DFT results

Mn2Al2PbSn in P4mm, no. 99
functional: GGA-PBE
computed band gap: 0.0 eV

ScYAl2O6 in P-3m1, +1.6% biaxial strain in the (11-20) plane
functional: GGA-PBEsol
mean electron effective mass: 0.42 electron masses

Cs4HfZrI12 in R-3m, +2% biaxial strain in the (10-10) plane, other dimensions held
functional: GGA-PBEsol
mean distance to the nearest neighbour: 3.121 Å
shortest distance from I to its first shell of neighbours: 2.831 Å
longest distance from I to its first shell of neighbours: 2.853 Å

MnGa2GeO6 in P-6m2, no. 187
functional: PET-OMat-S (machine-learned potential)
lowest optical phonon at the zone centre (negative if imaginary): 66.02 cm⁻¹

rock-salt VH in Fm-3m
functional: DFT-LDA
density of states at the Fermi level: 0.799 states/eV per atom
mean Fermi velocity: 3.124 10⁵ m/s

SnSi4C5 in I-4m2, -1.5% biaxial strain in the (001) plane
functional: GGA-PBE
strain normal to the (001) plane: 1.056 %

BiSbS3, sheet
functional: GGA-PBE
ionization potential: 5.9 eV

BaB2ZrO6 in R-3, +2% biaxial strain in the (0001) plane
functional: GGA-PBEsol
strain normal to the (0001) plane: -2.851 %

HfSiN2O in P21
functional: GGA-PBE
volume: 16 Å³ per atom

zinc-blende Si0.5Ge0.5
functional: PET-OMat-S (machine-learned potential)
volume: 22 Å³ per atom

CdSnO2 in P4/nmm, no. 129, under an applied pressure of 0.5 GPa
functional: r²SCAN+rVV10
hole mass (harmonic mean over directions): 0.616 m_e

NaLaZr2O6 in Pmma, no. 51, +2.4% biaxial strain parallel to (010)
functional: r²SCAN
remark: doubtful
hole mass (harmonic mean over directions): 6.710 m_e

Ta2Se in P4/nmm
functional: r²SCAN+rVV10
remark: doubtful: it includes the strain energy of another functional's geometry
formation energy: -0.5 eV per atom

YScAlN3 in C2/m, no. 12, under an applied pressure of 1.5 GPa
functional: GGA-PBE
hole mass (harmonic mean over directions): 0.409 m_e

Nb in Im-3m, at 9 GPa
functional: GGA-PBEsol
lattice constant a: 3.222 Å
density: 9.222 g/cm³
mean distance to the nearest neighbour: 2.791 Å
shortest distance from Nb to its first shell of neighbours: 2.791 Å
longest distance from Nb to its first shell of neighbours: 2.791 Å
change in volume: -4.360 %
measured: Nb (body-centred cubic, Im-3m) at ambient pressure: a = 3.3 Å (300 K, X-ray diffraction); Nb (cubic, Im-3m) at ambient pressure: density = 8.57 g/cm³ (298 K)

Sr2CrSO6 in I4/m, no. 87
functional: PBE+U
net magnetic moment: 0.4 μB per atom

ZrTi2Si2Ge in Cmmm, no. 65, uniaxially strained by +1.5% along [100]
functional: rev-vdW-DF2
volume: 16 Å³ per atom

YSc2In2N5 in R-3m, -1.5% biaxial strain in the (0001) plane
functional: GGA-PBE
energy relative to the unstrained cell: 7.522 meV/atom
mean in-plane stress, positive in tension: -6.321 GPa

gamma-Ni, ferromagnetic order
functional: GGA-PBE
net magnetic moment: 0.6 μB per atom
measured: Ni (fcc, Fm-3m): saturation moment per atom = 0.61 μB (298 K)

MgCd5Se3Te3 in P3m1, no. 156, uniaxially strained by +0.5% along [0001]
functional: HSE06@PBE
computed band gap: 1.0 eV

SnSi5 in I-4m2
functional: r²SCAN
remark: without LO-TO splitting
highest zone-center phonon frequency: 483 cm⁻¹

KMn2As2 in I4/mmm
functional: GGA-PBE
remark: not the ground state
density: 4.776 g/cm³
mean distance to the nearest neighbour: 2.599 Å
lattice constant a: 3.858 Å
lattice constant c: 13.96 Å
mean distance from the Mn site to its 8 nearest neighbours: 2.560 Å

CsAu in Pm-3m, no. 221, -2.25% uniaxial deformation along [111], cell otherwise fixed
functional: r²SCAN
mean electron effective mass: 0.21 electron masses

InGaO3 in C2/m
functional: GGA-PBEsol
volume: 12 Å³ per atom
measured: InGaO3 (P63/mmc): volume = 11.42 Å³/atom (diffraction)

GeSb in Fm-3m, no. 225
functional: DFT-LDA
formation energy: 0.1 eV per atom

ZrCo6Ge3Si3 in P-6m2, no. 187, -1% biaxial strain parallel to (0001)
functional: SevenNet-l3i5 (machine-learned potential)
energy relative to the unstrained cell: 2.765 meV/atom
mean in-plane stress, positive in tension: -3.559 GPa

InGa2AlP4 in P-4m2, no. 115, uniaxially strained by +3% along [001]
functional: HSE06@PBE
computed smallest direct gap: 2.181 eV

Sn3PtSe8 in C2/m, -0.5% biaxial strain in the (001) plane
functional: rev-vdW-DF2
hole mass (harmonic mean over directions): 0.292 m_e
energy relative to the unstrained cell: 0.334 meV/atom
mean in-plane stress, positive in tension: -0.393 GPa

zinc-blende GaAs, -2% biaxial strain parallel to (001)
functional: GGA-PBE
remark: without LO-TO splitting
highest zone-center phonon frequency: 265 cm⁻¹
measured: unstrained GaAs (F-43m): highest zone-centre phonon = 269.1 cm⁻¹ (polycrystal, 295 K, micro-Raman)

MgCd2S2Se in P3m1
functional: SevenNet-l3i5 (machine-learned potential)
shear modulus (Hill average): 15.99 GPa
Young's modulus (Hill average): 43.25 GPa
elastic constant C11: 74.44 GPa
elastic constant C12: 37.91 GPa
elastic constant C13: 33.45 GPa
elastic constant C33: 79.92 GPa

Sn6CSi3 in Cm, no. 8
functional: r²SCAN
volume: 26 Å³ per atom

SnSi11 in C222, no. 21, -1.6% biaxial strain parallel to (001)
functional: r²SCAN
remark: doubtful
energy relative to the unstrained cell: 6.246 meV/atom